First-principles data

Experiment gives SnSe2 (P-3m1) a volume of 25.73 Å³/atom (diffraction).
Task: estimate the vdW-DF-cx result for SnSe2 (R-3m).
Answer: average volume per atom 26.3 Å3/atom

Task: estimate the r²SCAN result for In2Ga2AlSb5 (C2221) (+0.5% biaxial strain in the (001) plane).
Answer: average volume per atom 31.6 Å3/atom

Q: What does r²SCAN give for NiCoSe3 (R-3, rhombohedral)?
A: The average volume per atom is 16.9 Å3/atom.

Task: estimate the GGA-PBEsol result for VPd7Ge2 (I4/mmm).
Answer: average volume per atom 15.3 Å3/atom

Task: estimate the r²SCAN+D3(BJ) result for CdSn2O3 (Pmn21, orthorhombic).
Answer: average volume per atom 19.2 Å3/atom

Q: What does GGA-PBEsol give for BiNiAu6 (P4/mmm, tetragonal)?
A: The average volume per atom is 17.6 Å3/atom.

Measurements on Cr3Si (Pm-3n) find a volume of 11.81 Å³/atom (diffraction).
Q: What does MACE-MPA-0 (machine-learned potential) give for A15 Cr3Si?
A: The average volume per atom is 11.4 Å3/atom.

Q: What does MACE-MPA-0 (machine-learned potential) give for Al2Mo3 (P4/mbm, tetragonal) (P = 10 GPa)?
A: The average volume per atom is 14.5 Å3/atom.